Simulation summary

Task: estimate the DFT-r2SCAN result for ScZrN (space group P-6m2).
Answer: magnetic moment per atom 0.00 μB per atom

Q: What does DFT-HSE06 give for Rh2WO6 (space group P42/mnm)?
A: The calculated electronic band gap is 1.22 eV.

Task: estimate the DFT-r2SCAN result for the (112) ScCu6Si2 surface (space group P4/mmm).
Answer: hydrogen adsorption energy calculated with the r²SCAN functional -0.43 eV, oxygen adsorption energy calculated with the r²SCAN functional -1.08 eV and E_ads(H) − E_ads(O) (r2SCAN) 0.65 eV

Q: What does DFT-r2SCAN give for Pd48CuP15 (space group Cm) (spin polarisation off)?
A: The calculated electronic band gap is 0.00 eV.

Q: What does DFT-HSE06 give for CdCN2 (cadmium carbodiimide) (space group R-3m)?
A: The calculated lowest direct bandgap is 3.68 eV, the calculated band gap in the presence of spin-orbit coupling is 3.65 eV, the ρ is 4.75 g cm⁻³ and the decomposition energy (negative if stable) is 99 meV/atom.

Task: estimate the DFT-HSE06 result for Sr7Hf(BO3)6 (space group R-3).
Answer: calculated electronic band gap 5.99 eV

Task: estimate the r2SCAN+rVV10 result for CuC6N5H4 (space group P-1).
Answer: elongation of the Wulff shape 1.43, ECS flatness 2.26, surface area fraction of the dominant form on the equilibrium crystal shape 38 %, area-weighted mean surface energy from the Wulff construction 0.20 J/m2, 5 nm particle formation energy 0.145 eV/atom and equilibrium morphology sphericity 0.75

Task: estimate the a search for hops corrected in HSE06 (with a learned potential, which alone relaxed some or all structures) result for double perovskite Ba2MnMoO6 (ion: H, by: interstitial, directions: 3).
Answer: HSE06-calculated migration energy E_m for 3D diffusion of H_i 0.606 eV

Task: estimate the an optimally tuned hybrid (PBE-based) result for InSb3Te6 (space group P2_1/m).
Answer: tuned short-range Fock exchange fraction α 20.8 % and WF spread Ω for the orbital used to tune the hybrid 4.82 Å²

Q: What does r2SCAN+rVV10 give for the (110) Ti3P-type Nb3Si surface?
A: The surface formation energy is 2.47 J/m2.

Task: estimate the r2SCAN+rVV10 result for RuIn31Sb32 (space group P-43m).
Answer: E_f -0.17 eV/atom

As measured, Sr2GaSbO6 (B-site ordered tetragonal double perovskite, I4/m) has a band gap of 3.83 eV (powder, 300 K, diffuse reflectance).
Task: estimate the r2SCAN+rVV10 result for Sr2GaSbO6 (space group C2/m).
Answer: calculated electronic band gap 2.29 eV